First-principles data

Q: What does SevenNet-l3i5 (machine-learned potential) give for TiIrCoAl [F-43m, No. 216]?
A: The E_f is -0.9 eV per atom.

Task: estimate the HSE06 result for In4Al3As2Sb5 [R3m, No. 160] (+3% uniaxial strain along [0001], other dimensions held).
Answer: elastic strain energy 8.621 meV atom⁻¹ and uniaxial stress (+ tensile, − compressive) 2.926 GPa

Q: What does MACE-MPA-0 (machine-learned potential) give for PtRhCu6 [P4/mmm, No. 123]?
A: The lowest q = 0 optical phonon frequency ν_opt (minus sign if imaginary) is 92.46 cm-1.

Task: estimate the r²SCAN result for Sr2InTaO6 [Fm-3m, No. 225] (remark: without LO-TO splitting).
Answer: ω_max(Γ) 877 cm-1

Q: What does GGA-PBEsol give for w-BAs (at 12 GPa)?
A: The directionally averaged long-wavelength refractive index is 3.082 and the birefringence n∥ − n⊥ relative to the optic axis is 0.093.
Experimentally, BAs (F-43m) at ambient pressure has a refractive index of 3.04 (at 908 nm, Fabry-Perot interference).

Q: What does PET-OMat-S (machine-learned potential) give for Ca2AgAuCu2Si4 [C222]?
A: The polycrystalline shear modulus in the Voigt-Reuss-Hill approximation is 42.85 GPa, the Young's modulus (Voigt–Reuss–Hill average) is 110.3 GPa, the largest normal-mode wavenumber at the simulation cell's Brillouin-zone center is 432.5 cm-1, the E_mix (ref. CaAgCuSi2 and CaAuCuSi2, both I-4m2) is 0.599 meV atom⁻¹, the ν (Hill average) is 0.287 and the longitudinal acoustic velocity (polycrystalline average) is 4.965 km/s.

Task: estimate the r²SCAN result for BaIr2Si2 [I4/mmm].
Answer: ρλ figure of merit for c-axis transport 22.22 10⁻¹⁶ Ω m²

Q: What does HISS give for Ca2Os2Ge2C [C2/m, No. 12] (+3.6% shear strain between [010] and [001]) (remark: without LO-TO splitting)?
A: The ω_max(Γ) is 923 cm-1.

Q: What does r²SCAN give for TlTaF6 [R-3, No. 148]?
A: The orientationally averaged electronic relative permittivity εr,∞ is 1.905, the directionally averaged long-wavelength refractive index is 1.380 and the birefringence n∥ − n⊥ relative to the optic axis is 0.000.

Task: estimate the GGA-PBEsol result for K3La2YTe6 [C2/m, No. 12].
Answer: E_f -1.4 eV per atom

Task: estimate the r²SCAN result for AgIn3As2S2 [P-4m2].
Answer: lowest q = 0 optical phonon frequency ν_opt (minus sign if imaginary) 32.85 cm-1

Task: estimate the optB88-vdW result for LiVS3 [Cm].
Answer: lowest q = 0 optical phonon frequency ν_opt (minus sign if imaginary) 106.5 cm-1

Q: What does r²SCAN give for CuCdZn5Se7 [R3m, No. 160]?
A: The calculated bandgap is 0.0 eV.

Task: estimate the HSE12s result for Cs2RuClBr5 [I4mm, No. 107].
Answer: magnetization M 0.2 Bohr magnetons per atom

Q: What does rev-vdW-DF2 give for Co9Al2Ga [Immm, No. 71]?
A: The magnetization M is 1.0 Bohr magnetons per atom.

Q: What does GGA-PBEsol give for ZrRu4Zn2Ge [P4/mmm, No. 123]?
A: The E_f is -0.3 eV per atom.